Computed values

- fluorite-type CoSi2 (space group Fm-3m), +2% biaxial strain in the (111) plane: DFT-LDA density of states within about 0.2 eV of the Fermi level 0.350 states/eV per atom, mean Fermi velocity 7.305 10⁵ m/s, Drude plasma energy (mean over directions) 6.408 eV, Drude plasma energy (in the basal plane) 6.357 eV, Drude plasma energy (along c) 6.508 eV, resistivity times mean free path, ρλ (mean over directions) 9.332 10⁻¹⁶ Ω m² [observed: unstrained CoSi2 (Fm-3m): plasma energy 5.8 eV (optical)]
- CuPt-ordered GaAs0.5Sb0.5: OFR2 density of states within about 0.2 eV of the Fermi level 0.019 states/eV per atom
- Ir2RhV (space group P4/mmm), (110)-plane biaxial strain: +2%, cell clamped out of plane: HSE06 hybrid DFT density of states within about 0.2 eV of the Fermi level 0.361 states/eV per atom, mean Fermi velocity 6.306 10⁵ m/s, energy relative to the unstrained cell 26.91 meV/atom, mean in-plane stress, positive in tension 15.15 GPa
- AuC2Hf4Si (space group P-6m2), at the lattice parameters of Ta4AuSiC2: HSE06 hybrid DFT density of states within about 0.2 eV of the Fermi level 0.337 states/eV per atom
- fct CoPt, [001] axis strained uniaxially by +2%: LDA+SOC density of states within about 0.2 eV of the Fermi level 1.229 states/eV per atom, largest spin moment on one atom 1.743 μB, largest orbital moment on one atom, in size 0.091 μB [observed: CoPt (P4/mmm): ordered moment 1.7 μB (for Co, on a powder)]
- ordered Zr0.5Ti0.5Se2 (space group P2/m), -1.5% biaxial strain parallel to (100): MVS density of states within about 0.2 eV of the Fermi level 0.079 states/eV per atom
- C2N2Nb3Ti (space group Pmm2): mBEEF density of states within about 0.2 eV of the Fermi level 0.354 states/eV per atom
- ordered Ta0.5Nb0.5W (space group Fm-3m): HISS density of states within about 0.2 eV of the Fermi level 0.689 states/eV per atom, mean Fermi velocity 7.072 10⁵ m/s